How well do first-principles methods describe α-Li2ZnGeS4?

### Volume
| source | value | notes |
|---|---|---|
| r²SCAN | 20.03 Å³/atom | calculated |
| experiment | 19.90 Å³/atom | 296 K, diffraction |